{"compound": "TiN", "system": "+2.25% biaxial strain in the (001) plane, other dimensions held", "method": "DFT-PBE", "lowest q = 0 optical phonon frequency ν_opt (minus sign if imaginary) [1/cm]": 437.5}
{"compound": "Bi₂Se₂Te", "system": "nanosheet", "method": "DFT-PBE", "harmonic average of the effective mass of holes over crystal directions [mₑ]": 0.795}
{"compound": "monoclinic Na₃AuH₄O₄", "space_group": "Cm", "method": "DFT-r2SCAN", "calculated minimum vertical band gap [eV]": 0.456}
{"compound": "tetragonal Ba₂MnFeO₆", "space_group": "P4/mmm", "method": "DFT-PBE", "remark": "doubtful: it includes the strain energy of another functional's geometry", "enthalpy of formation [eV atom⁻¹]": -2.12}
{"compound": "Si3Ge2Sn", "space_group": "P3m1", "method": "B3LYP", "calculated E_gap [eV]": 1.41}
{"compound": "hexagonal Mo₃Mn₃Pt₂", "space_group": "P-6m2", "method": "DFT-PBE", "remark": "doubtful: it includes the strain energy of another functional's geometry", "enthalpy of formation [eV atom⁻¹]": -0.03}
{"compound": "B11 TiAg", "system": "+0.75% biaxial strain in the (001) plane", "method": "DFT-PBE", "out-of-plane strain ε_⊥ for the (001) orientation [%]": -0.833}
{"compound": "θ-Ni2Si", "space_group": "P63/mmc", "system": "at 10 GPa", "method": "PET-OMat-S (machine-learned potential)", "V/N [Å³/atom]": 10.5, "expt.": "Ni2Si (P63/mmc) at ambient pressure: volume = 10.22 Å³/atom (diffraction)"}
{"compound": "Bi₃InTe₆", "system": "nanosheet", "method": "HSE06@PBE", "remark": "doubtful", "electron affinity χ [eV]": 4.69}
{"compound": "tetragonal Zn₄SnSiO₈", "space_group": "I-4", "system": "-1% biaxial strain in the (110) plane", "method": "rigid-ion Morse (force field)", "remark": "without LO-TO splitting", "highest phonon wavenumber at q = 0 (without LO–TO splitting) [1/cm]": 854}
{"compound": "Co3PdSi4", "space_group": "R3", "system": "+0.5% uniaxial strain along [0001]", "method": "DFT-PBE", "V/N [Å³/atom]": 11.7}
{"compound": "tetragonal Al₄P₂AsSb", "space_group": "P-42m", "method": "DFT-PBEsol", "lowest q = 0 optical phonon frequency ν_opt (minus sign if imaginary) [1/cm]": 81.73}